DFT results

crystal & space group & system & functional & remark & average volume per atom [A^3/atom] & measured \\
\hline
RhV$_{4}$Nb & F$\bar{4}$3m & -3% strain applied along the [001] axis & HSE06 & - & 13.9 & - \\
Heusler AlCo$_{2}$Ti & Fm$\bar{3}$m & - & r2SCAN & - & 12.2 & - \\
Au$_{4}$Nb & I4/mmm & - & r2SCAN+D3(BJ)+SOC & - & 17.1 & - \\
MoW$_{2}$Si$_{5}$C$_{8}$ & R3m & - & PBEsol & - & 11.2 & - \\
ZrPdSi3 & P2/m & - & PBEsol & - & 16.2 & - \\
ZrAl3-type InPd$_{3}$ & I4/mmm & (110) biaxial strain, ε = -0.5% & PBEsol & - & 15.6 & - \\
CoMn2NbO6 & P1 & - & r2SCAN & - & 10.9 & - \\
Sn$_{6}$H$_{18}$F$_{2}$N$_{2}$Pd & C2/m & - & rVV10 & - & 15.1 & - \\
C$_{7}$H$_{6}$N$_{2}$ & P2$_{1}$ & at 0.5 GPa & r2SCAN+D3(BJ) & - & 8.9 & C7H6N2 (P21) at ambient pressure: volume 9.55 Å³/atom (110 K, diffraction) \\
Co$_{3}$RbO$_{6}$ & C2/m & - & PBEsol & - & 13.3 & - \\
Ni$_{7}$Pt & P$\bar{6}$m2 & - & MEAM (force field) & - & 11.5 & - \\
Ge$_{5}$Si$_{5}$C$_{4}$ & R3m & at 4 GPa & MACE-MPA-0 (machine-learned potential) & - & 14.8 & - \\
Cd$_{3}$MgSeTe$_{3}$ & Amm2 & - & MACE-MPA-0 (machine-learned potential) & - & 34.5 & - \\
Zn$_{4}$Cd$_{2}$Mg$_{6}$Te$_{3}$Se$_{9}$ & Pm & - & PET-OMat-S (machine-learned potential) & - & 28.0 & - \\
ScSbS & P4/nmm & - & PET-OMat-S (machine-learned potential) & - & 22.0 & - \\
InBi$_{2}$S$_{4}$I & C2/m & - & PBEsol & - & 26.6 & - \\
CuNa$_{4}$Br$_{5}$ & R3m & - & LDA & - & 28.6 & - \\
Zn$_{3}$Cd$_{3}$SSe$_{5}$ & P3m1 & - & Stillinger-Weber (force field) & - & 24.6 & - \\
PdN$_{2}$F$_{14}$ & I4/m & (001) biaxial strain, ε = +1.5% & PET-OMAD-S+D3(BJ) (machine-learned potential) & - & 13.4 & - \\
Mn$_{7}$Ir & Fm$\bar{3}$m & - & r2SCAN & doubtful: the cell isn't fully relaxed & 11.5 & - \\
GaRu$_{2}$Mn & R$\bar{3}$m & (10$\bar{1}$0) biaxial strain, ε = +0.75% & PBEsol & - & 13.0 & - \\
LuCl$_{3}$ & Pmmn & - & r2SCAN+D3(BJ) & - & 26.5 & - \\
Cr$_{2}$O & Pbcn & - & OFR2 & - & 9.5 & - \\
In$_{2}$CO & R$\bar{3}$m & (0001) biaxial strain, ε = +0.8% & PET-MAD-S 1.6 (machine-learned potential) & - & 14.9 & - \\